{"compound": "(321)-oriented CsCl-type terbium monobismuthide surface", "method": "r2SCAN+rVV10", "surface energy per unit area [J/m^2]": 0.65}
{"compound": "Zn₃InGaO₆", "space_group": "R3m, #160", "method": "r²SCAN", "theoretical smallest valence-to-conduction band separation at the same k-point [eV]": 1.54}
{"compound": "Sc2AsS", "space_group": "R-3m", "method": "r2SCAN with the coupling to phonons", "Sommerfeld coefficient γ (r2SCAN, SOC-corrected where applicable) [mJ/(mol K²)]": 4.59}
{"compound": "1T-rhodium ditelluride", "method": "vdW-DF3-opt2", "crystal density [g/cm³]": 8.25, "E_compound − E_competing phases [meV per atom]": 27, "DOS(E_F) [per eV per atom]": 0.56, "observed": "density = 8.26 g/cm³ (X-ray density)"}
{"compound": "PrNdCo₄", "space_group": "Pmmm, #47", "method": "r²SCAN", "remark": "4f moments left out", "magnetic moment [μB per atom]": 0.00}
{"compound": "calcium monotelluride", "space_group": "F-43m, #216", "method": "r2SCAN+rVV10", "atomic volume [Å^3/atom]": 43.7, "observed": "CaTe (Fm-3m): volume = 31.93 Å³/atom (diffraction)"}
{"compound": "Ba3Fe3SbSi2O14", "space_group": "P321", "method": "r2SCAN+U, with HSE06's ε∞", "maximum phonon frequency ω_max at Γ (with NAC) [cm⁻¹]": 1011, "highest principal index of refraction": 1.88}
{"compound": "Na2CdSnS4", "space_group": "I-4", "system": "(101) surface", "method": "r²SCAN", "remark": "may be polar", "surface energy per unit area [J/m^2]": 0.41}
{"compound": "ζ-Ti₄N₃", "method": "r2SCAN+DMFT at 600 K with no U on the anions", "optical spectral weight ratio SW_DMFT/SW_band (0.5 eV cutoff) [%]": 99, "DMFT luminous transmittance of a 10 nm thick metallic film [%]": 34, "flat-surface solar absorptivity calculated by DMFT [%]": 39.5, "α(5000 nm) from DMFT [per μm]": 29.6, "reflectivity at 5000 nm (DMFT) [%]": 87, "paramagnetic gap from the DMFT optics calculation [eV]": 0.0}
{"compound": "(130)-oriented Ba₃ZnO₄ surface", "space_group": "Cmc2₁, #36", "method": "r²SCAN", "surface energy per unit area [J/m^2]": 0.52}
{"compound": "Rh₄SnSb", "space_group": "Cmcm, #63", "method": "r²SCAN", "majority-minus-minority spin polarisation of the current [%]": 0.00, "minimum plasma frequency over all directions [eV]": 2.27, "largest principal plasma frequency [eV]": 3.66, "ρλ figure of merit [10⁻¹⁶ Ω m²]": 17.2, "best-axis resistivity scaling figure of merit ρ_0 × λ [10⁻¹⁶ Ω m²]": 13.6, "resistivity scaling figure of merit ρ_0 × λ (worst axis) [10⁻¹⁶ Ω m²]": 23.1}
{"compound": "Mg₂V₄O₉", "space_group": "P-1, #2", "method": "Meep, on r2SCAN+U with the gap of HSE06", "WGP extinction ratio at 193 nm [dB]": 34.0, "transmittance of the wire-grid polariser at a wavelength of 193 nm [%]": 25}
{"compound": "CuAl₅S₈", "space_group": "P-42m, #111", "method": "DD-RSH-CAM with spin-orbit coupling", "theoretical DD-RSH-CAM minimum direct gap minus fundamental gap [eV]": 0.26}
{"compound": "(110)-oriented cubic boron monoarsenide surface", "space_group": "F-43m, #216", "method": "r2SCAN+rVV10", "valence band maximum below the vacuum level [eV]": 5.30}
{"compound": "magnesium telluride", "space_group": "F-43m, #216", "method": "HSE", "magnetic moment [μB per atom]": 0.00}
{"compound": "Rh", "space_group": "Fm-3m", "method": "r²SCAN", "lowest principal value of ρ_e-ph at room temperature from the r2SCAN functional [μΩ cm]": 4.58, "ρ_max/ρ_min over crystal directions in r2SCAN": 1.00, "r2SCAN electron-phonon resistivity at 77 K in the Ziman approximation [μΩ cm]": 0.56, "r2SCAN phonon-limited TCR at room temperature [% per K]": 0.372, "Drude relaxation time at room temperature (r2SCAN) [fs]": 10.0, "ħω_p (r²SCAN) [eV]": 10.32, "observed": "plasma energy = 5.19 eV (from infrared Drude fit, optical)"}
{"compound": "Mn(BF₄)F", "space_group": "C2/c, #15", "method": "r2SCAN+U", "theoretical smallest valence-to-conduction band separation at the same k-point [eV]": 5.09}
{"compound": "Zn2TeSe", "space_group": "I-42d", "method": "AMSET without the carriers' screening of phonons (r2SCAN's bands fitted to HSE06's, with spin-orbit coupling)", "AMSET hole drift mobility at T = 900 K [cm² V⁻¹ s⁻¹]": 12, "maximum p-type power factor at 900 K from AMSET [μW/(cm K²)]": 15.2, "AMSET thermopower at 900 K for 10¹⁹ cm⁻³ hole doping [μV/K]": 453, "p-type zT_max at 900 K for an assumed κ_lat": 0.81, "μ_h (AMSET, 900 K, second-best axis) [cm² V⁻¹ s⁻¹]": 12, "inverse hole lifetime due to polar phonons in the impurity-free crystal at 900 K [per ps]": 182.4}
{"compound": "L12 Cu₃Au", "space_group": "Pm-3m, #221", "method": "r²SCAN", "magnetic moment [μB per atom]": 0.00}
{"compound": "AgIn₃Sb₂Te₂", "space_group": "P-4m2, #115", "system": "temperature: 300", "method": "Boltzmann equation in PET-MAD, on a structure that the potential relaxed and DFT didn't", "MLIP-BTE fraction of phonon thermal conductivity arising from intermode tunneling at room temperature [%]": 3.09, "MLIP-BTE ratio of four-phonon to total scattering for heat-conducting modes at room temperature [%]": 23.3, "MFP below which phonons contribute 50% of κ_lat at room temperature (ML potential, BTE) [nm]": 49.5, "κ_L along a at room temperature (MLIP, BTE) [W/m-K]": 2.86, "BTE-calculated LTC along the b axis at room temperature using a machine-learning force field (MLFF) [W/m-K]": 2.86, "lattice thermal conductivity along [001] at room temperature obtained by solving the BTE with MLIP force constants [W/m-K]": 1.97}
{"compound": "Ho₂HgPb₃", "space_group": "Cmmm, #65", "method": "r²SCAN", "elastic shear modulus [GPa]": 26, "tensile modulus [GPa]": 68}
{"compound": "LiFeAs", "space_group": "P4/nmm", "method": "r²SCAN", "atomic volume [Å^3/atom]": 15.7, "observed": "volume = 14.94 Å³/atom (100 K, diffraction)"}
{"compound": "(100)-oriented Pd₂InAs surface", "space_group": "P2₁/c, #14", "method": "r²SCAN", "work function φ [eV]": 4.86}
{"compound": "K3SbSe3", "space_group": "P213", "method": "HSE", "theoretical smallest valence-to-conduction band separation at the same k-point [eV]": 3.15}